Simulation summary

Hg3Zn5S5Se3 [P3m1] (+1% biaxial strain in the (0001) plane) was studied in Stillinger-Weber (force field), where its volume equals 23.0 Å^3/atom.
Within LAK, Cu2CdSiTe4 [Ama2] is found to have a theoretical E_g (direct) of 0.788 eV.
Lu2ScNbO7 [Cmcm] was studied in PBEsol, where its heat of formation equals -3.29 eV per atom.
Within r²SCAN, Sc4Sn3Ge [Pmm2] (-2% uniaxial strain along [001]) is found to have a mean density of states in a window of roughly ±0.2 eV centred on E_F of 0.545 states/eV per atom, a strain-induced change in total energy of 5.102 meV/atom and a uniaxial stress σ (positive in tension) of -3.478 GPa.
HfTi2Cr2N5 [R3m] ((0001) biaxial strain, ε = +1.6%) was studied in HSE06, where its theoretical band gap E_g equals 0.00 eV.
YAuO2 [P63/mmc] (ε_[11-20] = -1.5%, uniaxial) was studied in SCAN, where its CBM effective mass equals 0.42 mₑ.
In3Al2P4Sb [R3m] was studied in r²SCAN, where its volume equals 25.3 Å^3/atom.
Within vdW-DF3-opt1, γ-GaSe [R3m] (at 3 GPa) is found to have a volume of 22.5 Å^3/atom. Experimentally, GaSe (P63/mmc) at ambient pressure has a volume of 24.24 Å³/atom (diffraction).
Within PET-OMat-S+D3(BJ) (machine-learned potential), Mg2CdZnTe4 [I-42m] is found to have a compression modulus of 40 GPa.
Sc6Ru3Rh2 [Immm] was studied in r²SCAN, where its volume equals 17.7 Å^3/atom.
Co3NiAl2 [Cm] ((100) biaxial strain, ε = -0.8%) was studied in HSEsol, where its theoretical band gap E_g equals 0.00 eV.
Sn4TeS7 [P3m1] was studied in MACE-MPA-0+D3(BJ) (machine-learned potential), where its volume equals 23.6 Å^3/atom.
NiCd3 [Pm-3m] was studied in PBEsol, where its compression modulus equals 99 GPa.
Within r²SCAN, Co5NiSe8 [F-43m] is found to have a mean density of states in a window of roughly ±0.4 eV centred on E_F of 0.613 states/eV per atom.
Within PBE+U, Na12Li2Mn2O9 [P-3] is found to have a lattice parameter along the a axis of 6.599 Å and a length of lattice vector c of 9.374 Å.
LiIn3Sb2Te2 [P-4m2] was studied in PET-MAD-S 1.6 (machine-learned potential), where its volume equals 34.0 Å^3/atom.
LiBaSr3B3N6 [R-3m] was studied in PET-MAD-S 1.6 (machine-learned potential), where its heat of formation equals -1.29 eV per atom.
MoS2 (moly disulfide) [P-6m2] was studied in LDA, where its strong-absorption onset (α = 10 μm⁻¹) equals 1.853 eV, its reflectance at 589 nm equals 39.63 %, its refractive index n (λ = 589 nm) equals 4.332, its imaginary part of the refractive index at 589 nm equals 0.519, its refractive index n (λ = 193 nm) equals 1.589 and its imaginary part of the refractive index at 193 nm equals 2.393. Experiment gives MoS2 (molybdenite, P63/mmc) a refractive index of 4.7 (at 589.3 nm).
Within PBEsol, EuB6 (europium hexaboride) [Pm-3m] is found to have a volume of 10.0 Å^3/atom. Experimentally, it has a volume of 10.51 Å³/atom (diffraction).
Within PBEsol, Ba2Li6In [P-3m1] is found to have a volume of 27.8 Å^3/atom.
Within SCAN+rVV10, γ-TiAl [P4/mmm] (-1% uniaxial strain along [001]) is found to have a mean density of states in a window of roughly ±0.2 eV centred on E_F of 0.765 states/eV per atom, an average Fermi velocity of 4.148 10⁵ m/s, a strain-induced change in total energy of 0.916 meV/atom and a uniaxial stress σ (positive in tension) of -1.771 GPa.
Hf2RhZn3 [P4mm] was studied in PBEsol, where its reflectance at 589 nm equals 56.74 %, its refractive index n (λ = 589 nm) equals 2.543, its imaginary part of the refractive index at 589 nm equals 3.311, its refractive index n (λ = 193 nm) equals 1.054 and its imaginary part of the refractive index at 193 nm equals 2.296.
KRuO3 [P21/c] was studied in HSE06, where its volume equals 20.2 Å^3/atom.
V2GaC MAX phase ((10-10) biaxial strain, ε = +1.2%) was studied in r²SCAN, where its mean density of states in a window of roughly ±0.2 eV centred on E_F equals 0.579 states/eV per atom, its strain-induced change in total energy equals 4.205 meV/atom and its ⟨σ_∥⟩ (tension positive) equals 4.695 GPa.
Pt6In [R-3] was studied in PET-OMat-S (machine-learned potential), where its volume equals 16.5 Å^3/atom.
Within HSE06, SnSeO5 [C2/c] is found to have a theoretical band gap E_g of 3.66 eV.
Within r²SCAN, an ultrathin sheet of NbWTe4 (in-plane uniaxial ε = +2%, ⊥ shortest lattice translation, other dimensions kept constant) is found to have a work function φ of 5.06 eV.
Within MS-PBEl, Ru3Pd3Al5Ga [Cmm2] (remark: doubtful: it includes the strain energy of another functional's geometry) is found to have a heat of formation of -0.88 eV per atom.
Within revTPSS, HfVSb [I4/mmm] (+1% biaxial strain parallel to (110), zero out-of-plane strain) is found to have a mean density of states in a window of roughly ±0.2 eV centred on E_F of 0.558 states/eV per atom.
Within PBEsol, Ba3Sr5Ti8O24 [P4/mmm] ((110) biaxial strain, ε = +3%) (remark: doubtful: the cell may not be fully relaxed) is found to have a strain-induced change in total energy of 23.03 meV/atom and a ⟨σ_∥⟩ (tension positive) of 9.953 GPa.
InSe [C2/m] (-1.5% biaxial strain in the (100) plane) was studied in PET-MAD-S 1.6+D3(BJ) (machine-learned potential) (remark: doubtful: it relaxed to a cell whose proportions differ from the given one's by over 8%), where its volume equals 26.2 Å^3/atom.
Within r²SCAN, Sc2In2AlN5 [R-3m] (ordering with R-3m symmetry, 25% of pairs unlike) is found to have a volume of 11.3 Å^3/atom.